Simulation summary

Task: estimate the DFT (r2SCAN) result for Ti3MoIr4 (R-3m).
Answer: ΔHf -0.7 eV per atom

Task: estimate the MACE-MPA-0 (machine-learned potential) result for ScAgGa (P-6m2).
Answer: volume 19 A^3/atom

Task: estimate the DFT (r2SCAN) result for InAl5PSb5 (P3m1) (on the lattice of InGa5PSb5).
Answer: average nearest-neighbor distance ⟨dNN⟩ 2.602 Å and average nearest-neighbor distance at the 4-coordinate Al site 2.625 Å

Q: What does rev-vdW-DF2 give for GeSbS (C2/m)?
A: The volume is 26 A^3/atom.

Task: estimate the r²SCAN+rVV10 result for Zn2CrS4 (I-42m).
Answer: total magnetic moment per atom 0.3 Bohr magnetons per atom

Task: estimate the SOGGA result for Co3GaC (Pm-3m).
Answer: incompressibility 264 GPa

Q: What does DFT (r2SCAN) give for Pd4Ag2AlZn (P4/mmm)?
A: The volume is 15 A^3/atom.

Q: What does hybrid DFT (HSE06) give for ordered PbZnS1.5Te0.5 (Amm2)?
A: The theoretical Eg is 1.0 eV.

Task: estimate the r²SCAN+rVV10 result for Ga7N2P2As3 (Cm).
Answer: harmonic mean of the directional hole effective masses 0.166 mₑ

Task: estimate the DFT-PBEsol result for MoRhCoCu (F-43m) (remark: not the ground state; without LO-TO splitting).
Answer: maximum zone-center phonon frequency (no LO-TO splitting) 230 cm⁻¹

Q: What does DFT-PBEsol give for MoFe3 (Pmmn)?
A: The total magnetic moment per atom is 0.2 Bohr magnetons per atom.

Q: What does revM06 give for LaAlS3 (Pm-3m)?
A: The theoretical lowest direct bandgap is 2.749 eV.

In experiments on unstrained Ta2O5 (Pmmm), the volume is 12.73 Å³/atom (diffraction).
Task: estimate the DFT-PBEsol result for Ta2O5 (Pmmn) (-0.5% uniaxial strain along [100]).
Answer: volume 14 A^3/atom

Q: What does DFT-PBEsol give for RuAl2 (Fm-3m)?
A: The ΔHf is -0.3 eV per atom.

Task: estimate the DFT (r2SCAN) result for Sr2P2O2Se3 (C2/m).
Answer: harmonic mean of the directional hole effective masses 0.268 mₑ

Task: estimate the DFT (r2SCAN) result for Hg4Mg2SeTe5 (Cm).
Answer: electron effective mass 0.04 mₑ

Q: What does r²SCAN+rVV10 give for VMnIrNi (Pmmm) (remark: doubtful)?
A: The frequency of the lowest Γ-point optical mode (negative values denote imaginary frequencies) is 160.6 cm⁻¹.

Task: estimate the GFN1-xTB (tight binding) result for Nb16CuPt (Cmmm) (+2.4% biaxial strain in the (010) plane).
Answer: E_strain 10.62 meV/atom and average in-plane normal stress (+ tensile, − compressive) 3.261 GPa

Q: What does LDA+SOC give for Sr2FeIr4Ge3 (P-4m2) (-1.5% uniaxial strain along [110])?
A: The total magnetic moment per atom is 0.3 Bohr magnetons per atom.

Q: What does DFT (LDA) give for MgSiAsP (P1) (P1 order with 58% unlike pairs)?
A: The harmonic mean of the directional hole effective masses is 0.276 mₑ.

Q: What does vdW-DF2 give for NbSn2S5Se (P3m1)?
A: The DOS within ~0.2 eV of EF is 0.293 states/eV per atom.

Q: What does DFT (r2SCAN) give for Rb2LaYO4 (P2/m)?
A: The theoretical lowest direct bandgap is 3.612 eV.

Q: What does MS2 give for AgInGeSe4 (I-4) (remark: doubtful)?
A: The harmonic mean of the directional hole effective masses is 0.530 mₑ.

Q: What does hybrid DFT (HSE06) give for ScGa2Al2 (I4/mmm)?
A: The DOS within ~0.2 eV of EF is 0.331 states/eV per atom.